Simulation summary

Formula	Symmetry	System	experimental value	Theory	Remark	Result
Zn2Cr3GaSe8	R-3m	neutral Se vacancy (next to 2 Cr, 1 Ga and 1 Zn), 28-atom cell	-	r2SCAN+rVV10	not the ground state; doubtful: the moment doesn't fit the electron count, so bands are partly filled on this k-mesh	cell spin magnetic moment 19.8 Bohr magnetons; maximum local spin moment 3.437 Bohr magnetons
(11-20)-oriented Ti2CSb surface	No. 166	9.6 Å slab	-	HISS	doubtful: it includes the strain energy of another functional's geometry	surface energy σ 1.70 J m-2
Zr2S3Se	C2/m	P substituting for Se, 1 in 6	-	HSE06+D3(BJ)	-	calculated largest energy gap near the Fermi level 1.171 eV; calculated HOMO-LUMO gap 0.000 eV
FePt8	I4/mmm	(110) surface, 11.7 Å film	-	PBEsol	-	net magnetization 0.54 μB per atom
Sr3AlO4F	I4/mcm	Ge substituting for Al, 1 in 4	-	mTASK	-	calculated largest energy gap near the Fermi level 4.388 eV; calculated HOMO-LUMO gap 1.054 eV
BaNbAs	No. 129	-	-	LDA	-	DOS near EF (about ±0.4 eV) 0.520 states/eV per atom
(100)-oriented Mg5Sb surface	No. 65	4.4 Å slab	-	PBEsol+D3(BJ)	doubtful: it includes the strain energy of another functional's geometry	surface energy σ 0.97 J m-2
YAG (Y3Al5O12)	-	-	optical gap = 6.9 eV (295 K, host exciton peak)	HSE06+SOC	-	calculated largest energy gap near the Fermi level 6.306 eV; calculated HOMO-LUMO gap 6.306 eV
CoPt2Ni3	No. 164	-	-	LDA	doubtful: it includes the strain energy of another functional's geometry	heat of formation 0.07 eV per atom
Hf3TiS2Se6	No. 12	-	-	HSE06+D3	-	cell volume per atom 24.1 Å³ per atom
CaCuO2	P4/mmm	Rh substituting for Cu, 1 in 8	-	PBEsol	-	ΔE_sub 0.94 eV
PtPdTeSe3	No. 7	neutral selenium vacancy (VSe) (site 1 of 3), 24-atom supercell	-	PBEsol	-	average nearest-neighbor outward relaxation at the defect site -0.057 Å; greatest distance moved by any host atom 0.643 Å
AuSn3Sb	No. 1	-	-	AM05	-	DOS near EF (about ±0.4 eV) 0.450 states/eV per atom
Sr2SnO4	No. 138	hafnium-for-tin substitution (HfSn), 1 in every 4 substituted	undoped Sr2SnO4 (Cmce): optical gap = 4.6 eV (roughly, at an unstated temperature, by optical absorption)	HSE06	-	calculated largest energy gap near the Fermi level 4.811 eV; calculated HOMO-LUMO gap 4.811 eV
Hf3Zr2C3N2	No. 1	-	-	r2SCAN	-	lattice parameter a 3.268 Å; unit cell dimension b 3.269 Å; lattice constant c 13.49 Å
(100)-oriented BaAl2Te4 surface	No. 125	8.4 Å slab	-	r2SCAN	-	surface energy σ 0.21 J m-2
(110)-oriented Fe2Pt3Ni surface	No. 123	7.6 Å slab	-	HSE06	doubtful: the run may have ended in a false, metastable or unconverged electronic or spin state	workfunction 4.66 eV
Cs2SrMnBr6	No. 164	neutral strontium self-interstitial (Sr_{i}), 30-atom supercell	-	r2SCAN	-	greatest distance moved by any host atom 1.667 Å
Rb4TlF5	No. 79	neutral fluorine vacancy (VF) (6-fold site), 40-atom supercell	-	r2SCAN+rVV10	-	cell spin magnetic moment 1 Bohr magnetons; maximum local spin moment 0.085 Bohr magnetons
La2Ir4RhGe3	P-4m2	neutral La vacancy, 30-atom cell	-	HSE12s	-	DOS near EF (about ±0.4 eV) 0.427 states/eV per atom
MgHgZn4Te6	No. 156	gold-for-magnesium substitution (AuMg), 1 in every 4 substituted	-	MS-B86bl	doubtful: the moment doesn't fit the electron count, so bands are partly filled on this k-mesh	cell spin magnetic moment 0.554 Bohr magnetons; maximum local spin moment 0.075 Bohr magnetons
(010)-oriented CsMgInAs2 surface	No. 12	8.8 Å slab	-	HSE06	-	calculated electronic band gap 1.18 eV
CuAlSe2	P42/m	neutral Al-on-Se antisite, 32-atom cell, from the pure elements	-	HSE06	doubtful: it includes the strain energy of another functional's geometry	energy of formation 4.16 eV
NaGeSb	No. 186	tin-for-antimony substitution (SnSb), 1 in every 8 substituted	-	PBEsol0	doubtful	calculated HOMO-LUMO gap 0.000 eV; cell spin magnetic moment 0.500 Bohr magnetons; maximum local spin moment 0.071 Bohr magnetons